First-principles data

Within DFT-PBEsol, ordered In0.5Ga0.5P0.5Sb0.5(11-20) surface (space group P3m1, No. 156) (t_film = 4.2 Å) is found to have a specific surface energy of 0.29 J m-2. The neutral H interstitial in ordered Ba0.5Ca0.5Ga2O4 (space group Imm2, No. 44) (cell size N_atoms = 28) was studied in DFT-PBEsol, where its greatest distance moved by any host atom equals 0.460 angstrom. Within PBE+D3(BJ), ZnTe(10-10) surface (space group P6422, No. 181) (t_film = 13.5 Å) is found to have a conduction band minimum below the vacuum level of 4.06 eV. Experimentally, ZnTe (cubic, F-43m) has an electron affinity of 3.5 eV. A neutral Ge-on-Se antisite (site 2 of 2) in SnGe4Se2Te3 (space group Cm) (30-atom cell) was studied in DFT-r2SCAN, where its average displacement of first-nearest-neighbor atoms away from the defect site equals -0.153 angstrom and its greatest distance moved by any host atom equals 0.238 angstrom. ThBi2 (space group P4/nmm, No. 129) was studied in r²SCAN+SOC (remark: doubtful: it includes the strain energy of another functional's geometry), where its heat of formation equals -0.67 eV atom⁻¹. Within r²SCAN+rVV10, the neutral Se vacancy (next to 3 W) in WVS2Se2 (space group P3m1, No. 156) (cell size N_atoms = 24) is found to have an electronic DOS in a window of about ±0.4 eV centered on the Fermi energy of 0.186 states/eV per atom, a spin polarization near the Fermi level of -34.74 %, a net spin magnetic moment per cell of 3.638 μB and a max. atomic spin moment m_s of 0.978 μB. Si4C(11-20) surface (space group R3m, No. 160) (t_film = 5.2 Å) was studied in DFT-PBEsol, where its WF equals 4.72 eV. Within PET-MAD-S 1.6 (machine-learned potential), the (10-10) surface of Al5InN6 (space group P31m) (4.8 Å film) is found to have a specific surface energy of 2.44 J m-2. A sheet of BiScSTe2 (space group R3m) (1 layer) was studied in r²SCAN+rVV10, where its reciprocal of the direction-averaged inverse hole effective mass equals 0.536 m0. A neutral Ga-on-Al antisite defect in GaAlS3 (space group C2/m, No. 12) (cell size N_atoms = 30) was studied in DFT-PBE, where its calculated largest eigenvalue gap in the neighborhood of the Fermi level equals 1.382 eV and its calculated energy separation between the highest filled and lowest empty states equals 1.382 eV. chalcopyrite AgGaS2(110) surface (space group I-42d, No. 122) (t_film = 10.2 Å) was studied in DFT-PBE, where its calculated minimum direct energy gap equals 1.607 eV. Experimentally, bulk AgGaS2 (I-42d) has a band gap of 2.7 eV (77 K, photoluminescence excitation). Ru2P(010) surface (space group Pnma, No. 62) (t_film = 3.8 Å) was studied in DFT-PBE, where its WF equals 4.75 eV. hexagonal CdSe(10-10) surface (t_film = 7.4 Å) was studied in DFT (LDA), where its specific surface energy equals 0.38 J m-2. MnAsO3(11-20) surface (space group R3m, No. 160) (t_film = 5.5 Å) was studied in DFT-PBEsol, where its specific surface energy equals 0.65 J m-2. Within DFT-PBEsol, the (100) surface of Li2AgCd (space group F-43m) (4.6 Å film) (remark: doubtful) is found to have an electronic DOS in a window of about ±0.2 eV centered on the Fermi energy of 0.372 states/eV per atom. Within SCAN, a neutral Sn vacancy in SnSiGe2 (space group R3m) (28-atom cell, from the pure elements) (remark: doubtful: it includes the strain energy of another functional's geometry) is found to have a defect formation enthalpy ΔH_f of 2.59 eV. Within PET-OMat-S (machine-learned potential), RuNiSi4 (space group C2/m, No. 12) is found to have a frequency of the lowest Γ-point optical mode (negative values denote imaginary frequencies) of 99.10 cm⁻¹. ThTi2O6 (space group C2/m) was studied in DFT-HSE06, where its calculated minimum direct energy gap equals 4.869 eV. Al6As4BiSb (space group C222, No. 21) was studied in DFT-PBEsol (remark: doubtful), where its static dielectric constant ε_0 equals 13.3. Within MACE-MPA-0 (machine-learned potential), BaZrGe2 (space group Pmn21) is found to have a volume per atom of 24.8 Å^3/atom. ordered Mg0.5Cd0.25Zn0.25O(11-20) surface (space group P3m1, No. 156) (t_film = 8.3 Å) was studied in DFT-PBE (remark: doubtful: it includes the strain energy of another functional's geometry), where its specific surface energy equals 0.95 J m-2. Within DFT-PBE, Ta2VC3 (space group P-3m1, No. 164) (remark: without LO-TO splitting) is found to have a top zone-centre optical mode of 664 cm⁻¹. Within DFT (LDA), the (10-10) surface of AgPd2AuSn2 (space group P-3m1) (8.0 Å film) (remark: doubtful: the cells may differ in a second way, such as a distortion that only some of them made, so their differences needn't come from the stated change) is found to have an electronic DOS in a window of about ±0.2 eV centered on the Fermi energy of 0.294 states/eV per atom. Within DFT-PBEsol, substitutional Pb on the Sn site in MnCoSn2 (space group Fm-3m, No. 225) (25% Pb substitution) (remark: not the ground state) is found to have an a-axis lattice constant of 6.449 angstrom and an average distance from the dopant site to its 8 nearest neighbors of 2.900 angstrom.